First-principles data

With r²SCAN, we obtain for Ga7AlP4As4 (P3m1, no. 156) a ΔHf of -0.5 eV per atom.

With HSE, we obtain for Ti substituting for Cr (6-fold site) in Nb3Cr3C (Fd-3m) (1 in 12) (remark: doubtful: the average over energy may be far from the value at the Fermi level itself, and can even change the other way) a density of states within about 0.4 eV of the Fermi energy of 0.406 states/eV per atom.

With r²SCAN, we obtain for the (001) surface of β-CsBiS2 (P21/c) (10.8 Å film) an ionization potential (IP) of 4.6 eV.

Calculations on W substituting for Zn (site 2 of 2) in Zn3V2O8 (Cmce) (1 in 6) with r²SCAN+D3(BJ)-ATM yield an energy of substitution of 1.6 eV.

With HSE, we obtain for the (010) surface of Cs2PdBi2 (Cmcm) (22.7 Å film) a surface energy per unit area of 0.1 J m-2.

With HSE, we obtain for ZrSe2 (C2/m) a volume per atom of 21 Å³/atom.

With GGA-PBEsol, we obtain for the (010) face of Li2PbGeS3Se (Cm, no. 8) (d_slab = 18.4 Å) a mean nearest-neighbour distance of 2.374 Å, a slab thickness between the outermost nuclei of 17.28 Å and a shortest nearest-neighbor distance of 2.206 Å.

With OFR2, we obtain for YAu2Al2 (I4/mmm, no. 139) (remark: doubtful: it includes the strain energy of another functional's geometry) a ΔHf of -0.7 eV per atom.

With HSE, we obtain for zinc-blende MgSe (F-43m, no. 216) a bulk modulus B of 50 GPa. In experiments on MgSe (Fm-3m), the bulk modulus is 62.8 GPa (powder, energy-dispersive X-ray diffraction under pressure).

Calculations on the (001) face of Au2Al (Pnma, no. 62) (d_slab = 8.9 Å) with r²SCAN yield a mean nearest-neighbour distance of 2.603 Å, a slab thickness between the outermost nuclei of 7.386 Å and a shortest nearest-neighbor distance of 2.584 Å.

With GGA-PBEsol, we obtain for a neutral Ti-on-In antisite in Ti3In (Pm-3n) (32-atom cell) a density of states within about 0.4 eV of the Fermi energy of 1.364 states/eV per atom.

With r²SCAN, we obtain for a (10-10) film of Sr3PdSn3Bi2 (about 14 Å thick (on the ordered crystal's own axes), with Ba for the outermost Sr) (remark: doubtful) an electron work function of 2.5 eV.

With GGA-PBEsol, we obtain for Sr4Pd3AuZn4 (Pm, no. 6) a ΔHf of -0.5 eV per atom.

Calculations on a neutral Se-site vacancy (next to 1 Cd and 3 Hg) in Cd6HgS5Se2 (R3m, no. 160) (42-atom supercell, elemental reference states) with PET-MAD-S 1.6+D3(BJ) (machine-learned potential) yield an energy of formation of 1.5 eV.

Calculations on substitutional As on the S site (next to 2 Ac, 1 La and 3 Rb) in Rb2AcLaS4 (P2/m, no. 10) (substitution level 1/16) with r²SCAN yield a cell parameter a of 7.642 Å, a b of 4.378 Å, a c of 8.132 Å, an average distance from the impurity site to the 6 nearest atoms of 3.269 Å and a relative change in volume per atom of 1.041 %.

With MS0, we obtain for a 2D sheet of GeTe (P3m1, no. 156) (N = 3 layers) (remark: doubtful) an ionization potential (IP) of 4.8 eV.